{"formula": "Al2B3N4P", "sg": "Cm", "xc": "HSE06@PBE", "calculated lowest direct bandgap [eV]": 1.953}
{"formula": "KTlAl2Cl8", "sg": "Cmmm", "xc": "HSE06", "calculated lowest direct bandgap [eV]": 5.197}
{"formula": "CdZn3S2Te2", "sg": "Cmm2", "xc": "HSE06@PBE", "calculated lowest direct bandgap [eV]": 1.495}
{"formula": "Na4TeO5", "sg": "P-1", "case": "under an applied pressure of 16 GPa", "xc": "HSE06@PBE", "calculated lowest direct bandgap [eV]": 4.587}
{"formula": "2H-WS2", "sg": "P63/mmc", "xc": "PBE", "calculated lowest direct bandgap [eV]": 1.802, "experiment": "smallest direct gap 1.98 eV (300 K, A exciton transition energy, exciton binding not added)"}
{"formula": "AlB2N3", "sg": "Imm2", "case": "shear strain of +2.25% between the [010] and [001] directions", "xc": "HSE06@PBE", "calculated lowest direct bandgap [eV]": 4.726}
{"formula": "HfZrO4 (hafnium zirconium oxide)", "sg": "I41/a", "case": "+1% [001] uniaxial strain", "xc": "HSE06@PBE", "calculated lowest direct bandgap [eV]": 6.363}
{"formula": "rock-salt AgCl", "sg": "Fm-3m", "case": "+3% shear strain between [001] and [110]", "xc": "GW (G0W0 from PBE)", "calculated lowest direct bandgap [eV]": 4.421, "experiment": "unstrained AgCl (Fm-3m): smallest direct gap 5.15 eV (single crystal, direct transition at zone centre)"}
{"formula": "Ba2ZrTiO6 (barium zirconium titanium oxide)", "sg": "Fm-3m", "xc": "GW (G0W0 from PBE)", "calculated lowest direct bandgap [eV]": 3.720}
{"formula": "cubic SnRb2I6", "case": "+2.4% equibiaxial strain in (001)", "xc": "PBE", "remark": "doubtful: the gap is so narrow that the bands may be crossed or inverted", "calculated lowest direct bandgap [eV]": 0.142}
{"formula": "Sr2ZrTiO6 (strontium zirconium titanium oxide)", "sg": "I4/m", "case": "-1% [001] uniaxial strain", "xc": "HSE03", "calculated lowest direct bandgap [eV]": 3.959}
{"formula": "GeSiS4", "sg": "I-4", "case": "+3.6% [110] uniaxial strain", "xc": "GW (G0W0 from PBE)", "calculated lowest direct bandgap [eV]": 4.020}
{"formula": "CsCaH3 (cesium calcium hydride)", "sg": "Pm-3m", "xc": "HSE06@PBE", "calculated lowest direct bandgap [eV]": 4.227}
{"formula": "ZnInAlS4 (zinc indium aluminum sulfide)", "sg": "I-4", "xc": "HSE06@PBE", "calculated lowest direct bandgap [eV]": 3.402}
{"formula": "AlLiSi2N4", "sg": "I-4", "xc": "HSE06@PBE", "calculated lowest direct bandgap [eV]": 4.958}
{"formula": "GaAl2N3 (gallium aluminum nitride)", "sg": "Pm", "case": "ε = +1% along [010], all other strain components zero", "xc": "GLLB-SC", "calculated lowest direct bandgap [eV]": 4.691, "experiment": "GaAl2N3 (alloy, P63mc): band gap 4.87 eV (film, optical transmittance and reflectance)"}
{"formula": "Al5BN6", "sg": "R3", "case": "+1% biaxial strain in the (0001) plane", "xc": "PBEsol", "calculated lowest direct bandgap [eV]": 4.143}
{"formula": "Sr2CP2Cl2", "sg": "C2/m", "case": "-1% equibiaxial strain in (001)", "xc": "LDA", "calculated lowest direct bandgap [eV]": 1.533}
{"formula": "Hf2ZrTiO8 (hafnium zirconium titanium oxide)", "sg": "Pmm2", "xc": "PBEsol", "calculated lowest direct bandgap [eV]": 2.863}
{"formula": "LiAuCl2 (lithium gold chloride)", "sg": "R-3m", "xc": "PBE", "calculated lowest direct bandgap [eV]": 1.411}
{"formula": "Zn2SSe", "sg": "P-4m2", "case": "-2.4% equibiaxial strain in (001), other strain components zero", "xc": "MS2", "calculated lowest direct bandgap [eV]": 2.155}
{"formula": "Cd2SSe", "sg": "P3m1", "case": "+3% equibiaxial strain in (11-20)", "xc": "PBE", "calculated lowest direct bandgap [eV]": 0.379}
{"formula": "BC2N", "sg": "P2221", "case": "+2% [001] uniaxial strain", "xc": "LDA", "calculated lowest direct bandgap [eV]": 2.228}
{"formula": "Ga2AlP3 (gallium aluminum phosphide)", "sg": "P3m1", "xc": "GW (G0W0 from LDA)", "calculated lowest direct bandgap [eV]": 2.751}
{"formula": "AlInB2N4", "sg": "P3m1", "xc": "GW (G0W0 from PBE)", "calculated lowest direct bandgap [eV]": 1.828}
{"formula": "InBN2", "sg": "P-4m2", "case": "+1% [110] uniaxial strain", "xc": "HSE06@PBE", "calculated lowest direct bandgap [eV]": 1.764}
{"formula": "zinc blende ZnS", "sg": "F-43m", "case": "+1.5% equibiaxial strain in (001)", "xc": "PBEsol", "calculated lowest direct bandgap [eV]": 1.947, "experiment": "unstrained ZnS (sphalerite, F-43m): band gap 3.6 eV (at Γ)"}
{"formula": "LaInSc2O6 (lanthanum indium scandium oxide)", "sg": "R3", "case": "cell parameters taken from LaYSc2O6", "xc": "HSE06", "calculated lowest direct bandgap [eV]": 4.573}
{"formula": "HfGe3O8", "sg": "Immm", "xc": "HSE06", "calculated lowest direct bandgap [eV]": 3.560}
{"formula": "orthorhombic Ru2Si3", "case": "shear strain of +3.6% between the [001] and [100] directions", "xc": "PBEsol", "calculated lowest direct bandgap [eV]": 0.526, "experiment": "unstrained Ru2Si3 (orthorhombic, Pbcn): band gap 0.7 eV (resistivity vs temperature)"}
{"formula": "zinc-blende AlAs", "sg": "F-43m", "case": "-3% biaxial strain in the (110) plane", "xc": "LDA", "calculated lowest direct bandgap [eV]": 2.122, "experiment": "unstrained AlAs (F-43m): smallest direct gap 3.1 eV (300 K, at Gamma)"}
{"formula": "Pb3Hf3N8 (lead hafnium nitride)", "sg": "Imm2", "xc": "HSE06", "calculated lowest direct bandgap [eV]": 0.635}